Calculated properties

With PBE+D3(BJ), we obtain for InGaS2 (P-3m1) (+1.5% biaxial strain in the (0001) plane) (remark: doubtful) an ε_s of 9.8.
Calculations on MnCoB2 (Pmn21) with r2SCAN meta-GGA yield a net spin moment of 0.55 Bohr magnetons per atom. In experiments on Co0.5Mn0.5B (alloy, Pnma), the saturation moment per atom is 0.4245 μB (VSM).
With DFT (PBE), we obtain for Pb₆C₅Ge (No. 156) a DOS within ~0.4 eV of E_F of 0.178 states/eV per atom.
Calculations on GaTaTe4 (P2/m) (on the lattice of GaVTe4) with HSE06 hybrid DFT yield a theoretical E_g of 0.00 eV.
Calculations on ζ′-Au₅Sn (uniaxial [112̄0] strain of +2%) with DFT (PBE) yield a unit cell dimension a of 5.172 Å, a c of 14.51 Å, a crystal density of 16.10 g/cm³, a nearest-neighbor distance averaged over all atoms of 2.930 Å, a shortest center-to-vertex distance in the Sn coordination polyhedron of 2.961 Å and a longest Sn–X distance (X = first-shell neighbor) of 3.053 Å. Experimentally, unstrained Au5Sn (ζ', hcp, R32) has a density of 17.08 g/cm³. Experimentally, unstrained Au5Sn (R32) has a = 5.092, c = 14.333 Å (diffraction).
With SCAN, we obtain for RhCuAl4 (I422) (remark: doubtful) a DOS within ~0.2 eV of E_F of 0.333 states/eV per atom.
With DFT (PBEsol), we obtain for Ta2MoN3 (P3) a DOS within ~0.4 eV of E_F of 0.419 states/eV per atom.
Calculations on Ti2Ta2NbIr5 (P4/mmm) with SevenNet-0 (machine-learned potential) yield a ΔH_f of -0.68 eV atom⁻¹.
With GFN1-xTB (tight binding), we obtain for germanium carbide (GeC) (No. 156) (biaxially strained by -3% in the (0001) plane) an E_strained − E_unstrained of 28.53 meV/atom and a half-trace of the in-plane stress tensor (compression negative) of -12.89 GPa.
Calculations on a sheet of BiPSeTe2 with DFT (PBE) yield an effective mass of electrons of 0.09 m_e.
With HSE06@PBE, we obtain for ordered ZnS₀.₅Se₀.₅ (No. 156) (+4.5% (0001) biaxial strain, out-of-plane dimension fixed) a theoretical direct band gap of 2.275 eV.
With PET-OMat-S (machine-learned potential), we obtain for indium(II) telluride-II (biaxially strained by -2.4% in the (001) plane) an E_strained − E_unstrained of 9.871 meV/atom and a half-trace of the in-plane stress tensor (compression negative) of -2.252 GPa.
Calculations on ZnCu₂ (No. 139) (biaxially strained by +1% in the (001) plane) with DFT (PBE) yield a (001) out-of-plane strain of -1.919 %.
With PET-OMat-S (machine-learned potential), we obtain for BaSi2 (P6/mmm) a volume per atom of 25.4 Å3/atom. Measurements on it find a volume of 26.87 Å³/atom (diffraction).
Calculations on SnGeSeTe (R3m) with HSE06@PBE yield a theoretical direct band gap of 0.735 eV.
With DFT (PBEsol), we obtain for Zr₅HfCN₅ (No. 156) (uniaxial [11̄00] strain of +1.5%) a ⟨ε_⊥⟩ of -0.391 %.
Calculations on Ba₂SnTiO₆ (No. 25) with r2SCAN meta-GGA yield a theoretical E_g of 2.70 eV.
Calculations on W3MoS4Te4 (Pm) with DFT (PBE) yield a DOS within ~0.4 eV of E_F of 0.282 states/eV per atom.
With DFT (PBE), we obtain for Ba₄PbZr₅O₁₅ (No. 65) a minimum optical phonon frequency ω_min at the Γ point (imaginary modes negative) of -91.87 cm-1.
Calculations on Pb2ZrNbO6 (Pmm2) with MACE-MPA-0 (machine-learned potential) (remark: without LO-TO splitting) yield a top zone-centre optical mode of 620 cm-1.
Calculations on BiNbCl8 (C2/m) with PBE+D3(BJ) yield a theoretical E_g of 0.52 eV.
Calculations on Al₆P₅N (No. 157) (biaxially strained by +2.4% in the (0001) plane) with DFT (PBE) yield an E_strained − E_unstrained of 13.36 meV/atom and a half-trace of the in-plane stress tensor (compression negative) of 4.525 GPa.
Calculations on Fe₂PbSb₃O₈ (No. 40) with PBE+U yield a ΔH_f of -1.69 eV atom⁻¹.
With DFT (PBE), we obtain for HfTiWN₃ (No. 156) a unit cell dimension a of 3.086 Å, a c of 7.653 Å, a crystal density of 11.89 g/cm³ and a nearest-neighbor distance averaged over all atoms of 2.176 Å.
With DFT (PBE), we obtain for Ni₃IrGe₂Si₂ (No. 107) (uniaxial [110] strain of -2%) a unit cell dimension a of 4.626 Å, a c of 9.821 Å, a crystal density of 9.009 g/cm³, a nearest-neighbor distance averaged over all atoms of 2.431 Å, a shortest center-to-vertex distance in the Si coordination polyhedron of 2.446 Å and a longest Si–X distance (X = first-shell neighbor) of 2.465 Å.
Calculations on Al4P2AsSb (P-42m) (-1.2% uniaxial strain along [110]) with DFT (PBE) (remark: without LO-TO splitting) yield a top zone-centre optical mode of 392 cm-1.
With DFT-LDA, we obtain for ScInO₃ (No. 161) (biaxially strained by -2% in the (0001) plane) a theoretical E_g of 2.91 eV.
Calculations on cubic dirubidium selenide (biaxially strained by +1.6% in the (110) plane) with PBEsol+D3(BJ) yield a mean electronic dielectric constant ε_∞ of 3.382 and a zero-frequency electronic refractive index (directional average) of 1.839.
With HSE06@PBE, we obtain for ZnBi2SnO6 (R3) a theoretical E_g of 4.31 eV.
With PET-OMat-S (machine-learned potential), we obtain for ScBiAl2O6 (R3) a volume per atom of 10.7 Å3/atom.
With PET-OMat-S (machine-learned potential), we obtain for gamma-Nb₄N₃ a volume per atom of 12.2 Å3/atom.
With optB88-vdW, we obtain for C40 chromium disilicide (No. 180) (under 1.5 GPa) a volume per atom of 11.9 Å3/atom. Experimentally, CrSi2 (P6422) at ambient pressure has a volume of 12.02 Å³/atom (diffraction).